Computed values

HSE06@PBE run on Zn5SSe3Te [Imm2] finished: calculated widest gap near the Fermi level = 1.953 eV, calculated gap between filled and empty levels = 1.953 eV
WC run on K2TaNbO6 [C2], chlorine substitutional on oxygen (site 1 of 5), substitution level 1/18 (remark: doubtful: the cells may differ in a second way, such as a distortion that only some of them made, so their differences needn't come from the stated change) finished: calculated widest gap near the Fermi level = 1.736 eV, calculated gap between filled and empty levels = 0.000 eV [experiment: undoped KTa0.5Nb0.5O3 (alloy): band gap 3.6 eV]
PBE+D3(BJ) run on InAlSe2 [Cm] finished: calculated widest gap near the Fermi level = 1.161 eV, calculated gap between filled and empty levels = 1.161 eV
GLLB-SC run on Ga2TeSe, neutral antisite selenium on the tellurium sublattice in a sheet, calculated in a cell of 36 atoms finished: calculated widest gap near the Fermi level = 2.214 eV, calculated gap between filled and empty levels = 2.214 eV
DFT-PBEsol run on MgZnO2 [Cm], gallium substitutional on zinc (site 2 of 3), substitution level 1/9 finished: calculated widest gap near the Fermi level = 1.798 eV, calculated gap between filled and empty levels = 0.000 eV [experiment: MgZnO2 (alloy, P63mc): band gap 4.5 eV (film)]
DFT-PBEsol run on cubic zinc sulfide, phosphorus substitutional on sulfur, 25% P-doped finished: calculated widest gap near the Fermi level = 1.881 eV, calculated gap between filled and empty levels = 0.000 eV [experiment: undoped ZnS (zincblende, F-43m): band gap 3.8 eV (direct)]
DFT (r2SCAN) run on Na2Zn2O3 [P21/c], neutral oxygen vacancy defect (3-fold site), calculated in a cell of 28 atoms finished: calculated widest gap near the Fermi level = 2.043 eV, calculated gap between filled and empty levels = 2.043 eV
SCAN run on SnGeSi2O8 [Pm] finished: calculated widest gap near the Fermi level = 3.039 eV, calculated gap between filled and empty levels = 3.039 eV
HSE06+D3(BJ) run on In4GaAs5 [Cm] finished: calculated widest gap near the Fermi level = 0.217 eV, calculated gap between filled and empty levels = 0.217 eV [experiment: In0.8Ga0.2As (alloy, zinc blende, F-43m): band gap 0.56 eV (film, 77 K, photoluminescence)]
hybrid DFT (HSE06) run on Mg2SnSiN4 [I-4], aluminum substitutional on tin, substitution level 1/4 finished: calculated widest gap near the Fermi level = 3.452 eV, calculated gap between filled and empty levels = 0.000 eV
PBE+D3(BJ) run on MoSSe [Cm] finished: calculated widest gap near the Fermi level = 0.668 eV, calculated gap between filled and empty levels = 0.668 eV [experiment: MoSSe (Janus 1H monolayer, P3m1): optical gap 1.75 eV (monolayer, 77 K, photoluminescence)]
DFT-PBEsol run on scheelite-type hafnium germanate, gallium substitutional on germanium, substitution level 1/4 finished: calculated widest gap near the Fermi level = 4.190 eV, calculated gap between filled and empty levels = 0.000 eV
DFT (LDA) run on silica [P1], neutral oxygen vacancy defect (site 4 of 8), calculated in a cell of 24 atoms finished: calculated widest gap near the Fermi level = 4.711 eV, calculated gap between filled and empty levels = 4.711 eV [experiment: undoped SiO2 (quartz, P3121): band gap 9.0 eV (approximate)]
PBE+U run on tribarium silicate [I4/mcm], antimony substitutional on silicon, substitution level 1/4 finished: calculated widest gap near the Fermi level = 1.712 eV, calculated gap between filled and empty levels = 0.553 eV
hybrid DFT (HSE06) run on MgMnTe2 [P-4m2] finished: calculated widest gap near the Fermi level = 3.272 eV, calculated gap between filled and empty levels = 3.272 eV, largest spin moment on one atom = 4.419 μB
HSE06@PBE run on Hf3ZrO8 [P2/m] finished: calculated widest gap near the Fermi level = 5.650 eV, calculated gap between filled and empty levels = 5.650 eV